DFT results

PBEsol predicts that a (001) film of Fe4Ni (about 7 Å thick, with Ru for the outermost Fe) has an electronic density of states near the Fermi level (within about 0.2 eV) of 1.659 states/eV per atom, a spin polarization P close to the Fermi level of -10.80 % and a maximum site-projected spin moment of 2.498 μB. PBE predicts that the (100) surface of FeAlF5 [Immm] (3.6-Å-thick slab) has a maximum site-projected spin moment of 3.268 μB. AM05 predicts that a neutral Ga monovacancy (VGa) in Sc2YGaN4 [Pmmm] (simulation box of 32 atoms) (remark: doubtful: the moment doesn't fit the electron count, so bands are partly filled on this k-mesh) has a calculated maximum bandgap in the neighbourhood of the Fermi energy of 0.437 eV and a calculated HOMO-LUMO gap of 0.000 eV. r2SCAN predicts that PbGeC2 [P3m1] has a volume of 15.0 Å³/atom. r2SCAN gives the (100) surface of LaBC [I4mm] (9.9 Å film) an E_surf of 0.93 J/m². WC predicts that the (111) surface of W3Ag [Pm-3m] (9.2-Å-thick slab) has an electronic density of states near the Fermi level (within about 0.2 eV) of 0.935 states/eV per atom. vdW-DF-C09 gives a Ta atom occupying an Ir lattice site (TaIr) in rutile IrO2 (substituted fraction x = 1/8) an electronic density of states near the Fermi level (within about 0.4 eV) of 0.402 states/eV per atom. WC gives the (11-20) surface of TaP [P-6m2] (6.6-Å-thick slab) (remark: doubtful: it includes the strain energy of another functional's geometry) an E_surf of 2.84 J/m². PBEsol predicts that a Pb atom occupying a Ga lattice site (PbGa) (site 2 of 4) in Ca3Ga8 [C2/m] (substituted fraction x = 1/24) has an electronic density of states near the Fermi level (within about 0.4 eV) of 0.325 states/eV per atom. LAK gives PdAu [P4/nmm] (remark: doubtful) an electronic density of states near the Fermi level (within about 0.4 eV) of 0.674 states/eV per atom. r2SCAN predicts that Hf2CN [P4/mmm] has a volume of 12.0 Å³/atom. PBE gives the (001) surface of Ga2Al2SiO8 [C2/m] (22.5-Å-thick slab) a calculated minimum direct band gap of 1.708 eV. r2SCAN+rVV10 predicts that a neutral Mo self-interstitial (Mo_i) in 2H-MoSe2 [P63/mmc] (24-atom cell, Se-rich growth conditions) (remark: doubtful: it includes the strain energy of another functional's geometry) has a formation energy of 5.44 eV. PBE gives the (100) surface of Ga2BAs3 [Imm2] (3.8-Å-thick slab) a conduction band minimum below the vacuum level of 3.80 eV. PET-OMat-S+D3(BJ) (machine-learned potential) predicts that BaSrTe2 [P4/mmm] has a BaTe–SrTe mixing energy (Fm-3m endmembers as reference) of 25.36 meV/atom. PBEsol gives Na3LiNb4N8 [R-3m] a volume of 11.5 Å³/atom. MACE-MPA-0 (machine-learned potential) predicts that AlIn3Sb2Bi2 [Fmm2] (remark: doubtful: it includes the strain energy of another functional's geometry) has a formation enthalpy of 0.05 eV/atom. LDA predicts that CrMo3C2N2 [P-6m2] has an electronic density of states near the Fermi level (within about 0.2 eV) of 0.354 states/eV per atom. PBE predicts that HfMoN2 [P-6m2] has a volume of 12.7 Å³/atom. LDA gives a nanosheet of ordered SnS1.25Se0.75 [P3m1] (1 monolayer) (remark: doubtful) a conduction band minimum below the vacuum level of 5.49 eV. LDA predicts that a nanosheet of δ-GaSe [P63mc] (2L) has a conduction band minimum below the vacuum level of 4.28 eV. In experiments on GaSe (phase not stated), the electron affinity is 3.35 eV. LDA gives the (101) surface of Bi2O2Se [I4/mmm] (7.4-Å-thick slab) a valence band maximum below the vacuum level of 5.05 eV. As measured, Bi2O2Se (I4/mmm) has an ionisation energy of 5.1 eV (n-type, valence band level). r2SCAN predicts that a nanosheet of PtS2 [P-3m1] (2L) has an electron effective mass of 0.38 m0. PBEsol gives MgHgZn3S5 [R3m] (remark: without LO-TO splitting) a top zone-centre optical mode of 389 1/cm. MS2 gives a (111)-oriented film of Cu (approximately 8 Å thick, with Pd on the outermost Cu sites) an electronic density of states near the Fermi level (within about 0.2 eV) of 0.403 states/eV per atom. SCAN gives a neutral Pd antisite on the Ni site (PdNi) in PdNiSi4 [R-3m] (24-atom simulation cell, with respect to the elemental phases) (remark: doubtful: it includes the strain energy of another functional's geometry) a formation energy of 0.34 eV. PBEsol gives a neutral Ni monovacancy (VNi) in nickeline (NiAs) (32-atom cell, Ni-rich growth conditions) a formation energy of 0.82 eV. PW91 predicts that a nanosheet of Pt3SeS5 (remark: doubtful) has a valence band maximum below the vacuum level of 6.41 eV. GFN1-xTB (tight binding) gives Si2CGe [R3m] an electronic density of states near the Fermi level (within about 0.4 eV) of 0.163 states/eV per atom. HSE06 predicts that ordered PbS0.5Te0.5 [R-3m] has a calculated minimum direct band gap of 0.889 eV. r2SCAN gives the (110) surface of zinc blende CdO (5.4-Å-thick slab) a calculated energy gap of 1.03 eV. As measured, bulk CdO (Fm-3m) has an optical gap of 2.1 eV (mostly optical values, may exceed electronic gap). HSE06@PBE gives the (11-20) surface of Ga2PAs [P3m1] (3.9 Å film) a calculated energy gap of 2.58 eV. In experiments on bulk Ga2PAs (alloy, F-43m), the band gap is 2.0 eV (300 K).